Relaxed structures from a DFT study of B on O's site in SiO2 (P3221)

They can include metastable forms and reference structures, such as a clean host or a free molecule. Learned potentials proposed many of the starting structures, and made any amorphous part.

A periodic cell (1 B, 47 O and 24 Si atoms, charge +2, net moment 1 μB), relaxed in DD-RSH-CAM:
72
Lattice="-4.9196 -8.521 0 -9.8392 0 0 0 0 -10.8317" pbc="T T T"
Si -8.447 -6.377 -10.764
O -4.485 -1.517 -10.345
O -11.97 -6.081 -10.216
O -9.305 -1.956 -10.185
O -7.08 -5.977 -9.97
O -4.571 -6.701 -9.675
O -2.026 -2.391 -9.728
O -9.521 -6.718 -9.644
O -6.722 -2.606 -9.366
Si -3.464 -2.012 -9.202
Si -5.982 -6.578 -9
Si -10.954 -6.417 -9.037
Si -8.405 -2.255 -8.93
O -4.277 -3.297 -8.651
O -6.438 -7.864 -8.225
O -11.455 -7.696 -8.233
O -8.814 -3.583 -8.192
Si -5.757 -3.326 -8.111
O -10.873 -5.182 -8.036
O -3.442 -0.985 -8.002
O -8.239 -1.056 -7.942
B -5.397 -5.263 -7.412
Si -7.48 -8.478 -7.164
Si -12.384 -8.408 -7.171
Si -9.951 -4.197 -7.207
O -6.103 -2.666 -6.75
O -13.509 -7.472 -6.569
O -8.386 -7.327 -6.567
O -10.865 -3.048 -6.611
O -4.67 -5.259 -6.365
O -9.154 -4.925 -6.053
O -1.747 -0.659 -6.007
O -6.612 -0.39 -5.924
Si -3.865 -6.404 -5.422
Si -8.697 -6.295 -5.386
Si -1.227 -2.033 -5.392
Si -6.14 -1.803 -5.371
O -12.33 -6.034 -4.714
O -9.674 -1.806 -4.669
O -4.716 -1.732 -4.689
O -7.365 -6.004 -4.572
O -9.853 -6.85 -4.455
O -2.301 -2.585 -4.352
O -7.186 -2.453 -4.377
O -4.905 -6.778 -4.316
Si -11.197 -6.54 -3.662
Si -8.588 -2.303 -3.62
Si -3.669 -2.279 -3.6
Si -6.269 -6.507 -3.539
O -9.003 -3.695 -2.976
O -4.248 -3.625 -2.974
O -11.625 -7.886 -2.902
O -6.698 -7.89 -2.913
O -10.915 -5.416 -2.568
O -8.46 -1.218 -2.457
O -6.034 -5.415 -2.401
O -3.45 -1.244 -2.398
Si -9.887 -4.422 -1.865
Si -5.046 -4.33 -1.799
Si -7.589 -0.082 -1.783
Si -2.485 -0.154 -1.738
O -13.407 -7.512 -1.068
O -10.73 -3.349 -1.041
O -5.9 -3.24 -0.972
O -8.227 -7.661 -0.831
O -8.915 -5.16 -0.832
O -1.362 -0.812 -0.806
O -4.05 -4.985 -0.746
O -6.726 -0.787 -0.598
Si -13.397 -6.311 -0.032
Si -10.767 -2.13 -0.043
Si -5.901 -1.988 -0.034

A periodic cell (48 O and 24 Si atoms), relaxed in DD-RSH-CAM with forces of up to 0.12 eV/Å left:
72
Lattice="-4.9196 -8.521 0 -9.8392 0 0 0 0 -10.8317" pbc="T T T"
Si -8.602 -6.307 -10.824
Si -3.679 -6.29 -10.829
Si -6.133 -2.034 -10.824
Si -1.222 -2.044 -10.826
O -7.202 -6.052 -10.118
O -12.12 -6.031 -10.12
O -9.669 -1.767 -10.109
O -4.744 -1.785 -10.092
O -7.208 -2.512 -9.754
O -9.665 -6.751 -9.724
O -4.739 -6.739 -9.729
O -2.283 -2.521 -9.735
Si -11.068 -6.499 -9.021
Si -6.145 -6.513 -9.023
Si -3.676 -2.267 -9.011
Si -8.601 -2.25 -9.029
O -6.622 -7.867 -8.34
O -11.559 -7.844 -8.331
O -9.088 -3.601 -8.347
O -4.171 -3.612 -8.323
O -10.928 -5.37 -7.906
O -6.01 -5.391 -7.902
O -8.446 -1.127 -7.907
O -3.515 -1.144 -7.892
Si -9.982 -4.29 -7.224
Si -5.08 -4.302 -7.211
Si -7.528 -0.029 -7.214
Si -2.594 -0.038 -7.216
O -13.37 -7.481 -6.484
O -8.443 -7.487 -6.498
O -10.884 -3.202 -6.497
O -6.002 -3.215 -6.508
O -9.039 -4.988 -6.149
O -4.148 -4.991 -6.119
O -6.577 -0.715 -6.137
O -1.645 -0.711 -6.128
Si -8.569 -6.319 -5.42
Si -3.663 -6.322 -5.398
Si -6.107 -2.054 -5.422
Si -11.016 -2.048 -5.408
O -12.094 -6.054 -4.709
O -7.163 -6.053 -4.725
O -9.614 -1.791 -4.706
O -4.69 -1.806 -4.746
O -4.711 -6.756 -4.28
O -9.628 -6.744 -4.309
O -7.152 -2.479 -4.298
O -2.235 -2.485 -4.3
Si -11.031 -6.489 -3.606
Si -6.125 -6.492 -3.6
Si -8.558 -2.228 -3.599
Si -3.651 -2.239 -3.619
O -11.502 -7.823 -2.88
O -6.621 -7.823 -2.889
O -9.033 -3.567 -2.887
O -4.136 -3.582 -2.919
O -10.896 -5.333 -2.521
O -6 -5.336 -2.51
O -8.431 -1.076 -2.507
O -3.545 -1.087 -2.523
Si -12.436 -8.512 -1.791
Si -9.97 -4.259 -1.802
Si -5.064 -4.255 -1.813
Si -2.625 -0.009 -1.802
O -8.472 -7.454 -1.088
O -13.375 -7.433 -1.096
O -10.897 -3.178 -1.1
O -5.972 -3.151 -1.117
O -9.063 -4.96 -0.698
O -4.154 -4.948 -0.708
O -6.61 -0.677 -0.675
O -1.713 -0.709 -0.702

A periodic cell (1 B, 47 O and 24 Si atoms, charge +2, atomic moments summing to 0.7 μB), relaxed in r2SCAN with forces of up to 0.45 eV/Å left:
72
Lattice="-4.9196 -8.521 0 -9.8392 0 0 0 0 -10.8317" pbc="T T T"
Si -8.421 -6.322 -10.74
O -4.447 -1.526 -10.354
O -11.891 -6.077 -10.282
O -9.273 -1.926 -10.251
O -6.998 -5.939 -9.999
O -1.97 -2.42 -9.663
O -9.445 -6.721 -9.559
O -4.485 -6.72 -9.612
O -6.719 -2.619 -9.38
Si -3.445 -2.062 -9.174
Si -5.94 -6.586 -8.968
Si -10.939 -6.463 -9.034
Si -8.424 -2.283 -8.954
O -4.27 -3.393 -8.683
O -6.456 -7.935 -8.285
O -11.465 -7.805 -8.304
O -8.862 -3.656 -8.267
Si -5.773 -3.374 -8.119
O -10.956 -5.25 -7.966
O -8.319 -1.12 -7.885
O -3.491 -1.055 -7.927
B -5.422 -5.293 -7.385
Si -7.512 -8.472 -7.162
Si -12.416 -8.437 -7.179
Si -10.006 -4.199 -7.209
O -6.109 -2.643 -6.759
O -10.914 -2.985 -6.671
O -13.536 -7.43 -6.626
O -8.426 -7.262 -6.638
O -4.678 -5.203 -6.323
O -9.193 -4.851 -5.99
O -1.767 -0.582 -5.939
O -6.641 -0.358 -5.879
Si -3.827 -6.381 -5.419
Si -8.672 -6.254 -5.39
Si -1.201 -1.992 -5.39
Si -6.108 -1.788 -5.355
O -12.243 -6.006 -4.774
O -9.587 -1.779 -4.739
O -4.633 -1.71 -4.74
O -7.271 -5.976 -4.647
O -9.762 -6.874 -4.388
O -4.816 -6.794 -4.251
O -2.214 -2.6 -4.286
O -7.104 -2.487 -4.309
Si -11.167 -6.571 -3.661
Si -8.565 -2.336 -3.621
Si -3.643 -2.311 -3.596
Si -6.245 -6.542 -3.543
O -11.646 -7.956 -2.966
O -6.73 -7.961 -2.987
O -9.03 -3.762 -3.037
O -4.267 -3.698 -3.046
O -10.959 -5.47 -2.499
O -8.507 -1.275 -2.397
O -6.079 -5.476 -2.337
O -3.512 -1.291 -2.34
Si -9.924 -4.413 -1.856
Si -5.079 -4.333 -1.806
Si -7.633 -0.074 -1.79
Si -2.541 -0.139 -1.741
O -13.47 -7.45 -1.134
O -10.808 -3.285 -1.115
O -5.955 -3.173 -1.057
O -8.298 -7.581 -0.897
O -8.934 -5.051 -0.744
O -4.067 -4.906 -0.687
O -1.408 -0.729 -0.744
O -6.73 -0.684 -0.555
Si -10.776 -2.094 -0.054
Si -5.901 -1.939 -0.062
Si -13.375 -6.277 -0.035

A periodic cell (1 B, 47 O and 24 Si atoms, charge +2, atomic moments summing to 0.7 μB), relaxed in r2SCAN with forces of up to 0.24 eV/Å left:
72
Lattice="-4.9196 -8.521 0 -9.8392 0 0 0 0 -10.8317" pbc="T T T"
B -7.454 -6.462 -10.662
O -9.613 -1.885 -10.175
O -12.11 -6.021 -10.128
O -4.71 -1.651 -10.105
Si -8.948 -5.213 -9.94
O -4.66 -6.899 -9.763
O -7.127 -2.673 -9.772
O -2.252 -2.504 -9.734
O -9.691 -6.517 -9.381
Si -6.077 -6.672 -9.067
Si -8.546 -2.367 -9.104
Si -3.685 -2.281 -9.024
Si -11.254 -6.556 -8.881
O -9.124 -3.99 -8.664
O -4.228 -3.701 -8.502
O -11.677 -8.009 -8.372
O -6.694 -7.997 -8.431
O -6.11 -5.432 -8.038
O -8.451 -1.449 -7.804
O -3.543 -1.273 -7.768
O -11.222 -5.418 -7.713
Si -5.08 -4.37 -7.308
Si -10.118 -4.39 -7.174
Si -7.57 -0.221 -7.163
Si -2.638 -0.083 -7.181
O -10.79 -3.048 -6.66
O -13.453 -7.644 -6.499
O -8.488 -7.462 -6.536
O -5.936 -3.276 -6.5
O -4.061 -5.097 -6.303
O -9.034 -4.958 -6.162
O -6.537 -0.778 -6.079
O -1.574 -0.59 -6.083
Si -13.377 -6.379 -5.484
Si -8.477 -6.298 -5.416
Si -5.984 -2.117 -5.365
Si -10.875 -1.957 -5.429
O -11.885 -6.142 -4.897
O -6.984 -6.012 -4.887
O -9.398 -1.79 -4.824
O -4.54 -1.773 -4.732
O -9.427 -6.684 -4.171
O -4.497 -6.655 -4.228
O -6.985 -2.583 -4.183
O -2.044 -2.407 -4.247
Si -5.976 -6.389 -3.678
Si -10.944 -6.527 -3.631
Si -8.455 -2.275 -3.597
Si -3.489 -2.134 -3.56
O -6.451 -7.764 -2.977
O -11.412 -7.906 -2.935
O -9.06 -3.619 -2.923
O -3.938 -3.503 -2.84
O -5.967 -5.213 -2.575
O -10.976 -5.364 -2.492
O -8.428 -1.119 -2.472
O -3.436 -0.915 -2.449
Si -10.155 -4.138 -1.87
Si -12.439 -8.481 -1.825
Si -7.303 -8.406 -1.802
Si -5.019 -4.14 -1.835
O -13.382 -7.286 -1.283
O -11.125 -2.972 -1.324
O -5.963 -2.979 -1.235
O -7.863 -7.065 -0.898
O -4.272 -4.861 -0.587
O -1.546 -0.531 -0.601
O -9.401 -4.568 -0.47
O -6.715 -0.556 -0.544
Si -3.672 -6.254 -0.062
Si -1.233 -1.998 -0.035
Si -6.107 -1.947 -0.013
